Calculated properties

crystal & space group & theory & volume [Å³ per atom] & measured \\
\hline
3C-BaO3Ru & - & DFT (r2SCAN) & 13.0 & BaO3Ru (R-3m): volume 13.78 Å³/atom (diffraction) \\
hcp Ag & P63/mmc & SCC-DFTB (tight binding) & 19.3 & volume 17.81 Å³/atom (diffraction) \\
AlBiCa2O6 & P21/c & DFT (r2SCAN) & 11.7 & - \\
CoPtSi2 & P21 & DFT (PBEsol) & 12.4 & - \\